Computed values

rev-vdW-DF2 run on SnSe (Fmm2), at p = 4 GPa finished: theoretical E_gap = 0.00 eV [expt.: SnSe (orthorhombic layered, Pnma) at ambient pressure: band gap = 0.98 eV (80 K, optical absorption)]
r²SCAN run on Rb2MgH4 (I4/mmm) finished: average volume per atom = 17.4 Å3/atom
r²SCAN run on La₂YAlO₆ (R3̄) finished: hole effective mass (harmonic mean over directions) = 1.459 m0
r²SCAN run on Ra₂Mg₄Se₃S₃ (C2) finished: conduction-band effective mass = 0.42 m0
PBEsol run on Sc₃Tl₂InTe₆ (C2/m) finished: formation enthalpy = -0.88 eV atom⁻¹
HSE03 run on RhNiZn₂ (P4/mmm) (remark: without LO-TO splitting) finished: highest Γ-point phonon frequency = 267 cm⁻¹
HSE12s run on Ti₂Ag (I4/mmm) finished: density of electronic states g(E) within roughly 0.2 eV on either side of the Fermi level = 0.399 states/eV per atom, average Fermi velocity = 5.014 10⁵ m/s
PET-OMat-S (machine-learned potential) run on RuMn (R3̄m) (remark: not the ground state) finished: average volume per atom = 12.5 Å3/atom
r²SCAN run on Cs₂RbAsF₆ (Fm3̄m), uniaxial [110] strain of +0.8% finished: frequency of the lowest Γ-point optical mode (negative values denote imaginary frequencies) = -76.49 cm⁻¹
r²SCAN run on LiAlS2 (P63/mmc) finished: formation enthalpy = -1.23 eV atom⁻¹
r²SCAN run on Ba₄Zn₃AgGe₄ (I4̄2m) finished: frequency of the lowest Γ-point optical mode (negative values denote imaginary frequencies) = 41.53 cm⁻¹
PBEsol on HSE06 bands + SOC run on B2NP (P3m1), +3% biaxial strain in the (11-20) plane (remark: doubtful) finished: out-of-plane electron mobility at 300 K under in-plane strain = 101.2 cm2/V·s
PBEsol run on Ca₄PCl₅ (C2/m) finished: conduction-band effective mass = 0.54 m0
HISS run on NaBiS2 (R-3m) finished: theoretical E_gap = 2.07 eV [expt.: NaBiS2 (alloy, Fm-3m): band gap = 1.4 eV (nanostructure, optical absorption)]
LDA run on RbNaMg₂As₂ (P4mm) finished: hole effective mass (harmonic mean over directions) = 0.578 m0
PET-OMat-S (machine-learned potential) run on Ga₃Al₂BP₆ (P3m1) finished: stiffness matrix element C44 = 45.76 GPa, Poisson's ratio (Hill) = 0.250, empirical-model Hv = 7.687 GPa, polycrystalline P-wave velocity = 6.813 km/s, S-wave velocity of the polycrystalline material = 3.932 km/s, θ_D from the mean sound velocity = 484.3 K
LDA run on TaS₂ (R3̄m), -1.6% (0001) biaxial strain finished: theoretical E_gap = 0.00 eV
HSE06 run on KLaCs2I6 (R3) finished: theoretical smallest direct gap = 4.628 eV
HSE06 run on Li₂MgBrCl₃ (Amm2) finished: theoretical E_gap = 6.36 eV
rVV10 run on VSnS₂Se₂ (P3̄m1) finished: bulk modulus B = 39 GPa
r²SCAN run on MgPt₅P (P4/mmm) (remark: without LO-TO splitting) finished: highest Γ-point phonon frequency = 334 cm⁻¹
r²SCAN run on Ba₄HfSnO₈ (Cmmm) finished: mass density = 7.006 g cm⁻³, average nearest-neighbor distance ⟨d_NN⟩ = 2.240 angstrom, length of lattice vector a = 5.866 angstrom, b = 13.43 angstrom, lattice parameter c = 5.865 angstrom, average nearest-neighbor distance around Sn (CN = 6) = 2.082 angstrom
PET-OMat-S (machine-learned potential) run on TiNb₂Al₉ (Fmmm), at p = 10 GPa finished: frequency of the lowest Γ-point optical mode (negative values denote imaginary frequencies) = 129.8 cm⁻¹
sX-LDA run on AlS (P6₃/mmc) finished: average volume per atom = 21.1 Å3/atom
LDA run on TaZnNi (P63/mmc) finished: average volume per atom = 13.4 Å3/atom
PBEsol run on NiPd₃Si₈ (Pm3̄m) finished: bulk modulus B = 146 GPa
LAK run on LaClBrI (R3m) (remark: doubtful: it includes the strain energy of another functional's geometry) finished: formation enthalpy = -2.28 eV atom⁻¹
PBEsol run on Sc₂GeSe (R3̄m) finished: formation enthalpy = -1.31 eV atom⁻¹
PBEsol run on LiMnBr₄ (I4̄) (remark: doubtful) finished: hole effective mass (harmonic mean over directions) = 2.462 m0
PET-OMAD-S (machine-learned potential) run on Zr₄C₃P (Pm3̄m) finished: formation enthalpy = -0.89 eV atom⁻¹
r²SCAN run on Zn₄SSe₂Te (I4̄2m), uniaxial [001] strain of -3% finished: frequency of the lowest Γ-point optical mode (negative values denote imaginary frequencies) = 70.57 cm⁻¹, average electronic part of the relative permittivity = 6.598, directionally averaged long-wavelength refractive index = 2.569
PET-OMat-S (machine-learned potential) run on Ta₂V₂WMo (P4mm) finished: formation enthalpy = -0.07 eV atom⁻¹